DFT results

LiY4Zn2Al [#166]
functional: DFT-PBEsol
E_f: -0.27 eV/atom

wurtzite AlN
functional: optB88-vdW
volume: 10.5 A^3/atom
experimental value: volume 10.43 Å³/atom (diffraction)

Ta5Ru [#65], +4.5% uniaxial strain along [100]
functional: optB88-vdW
electronic density of states near the Fermi level (within about 0.2 eV): 0.764 states/eV per atom

LuSH [P63/mmc]
functional: DFT-PBEsol
E_f: -1.55 eV/atom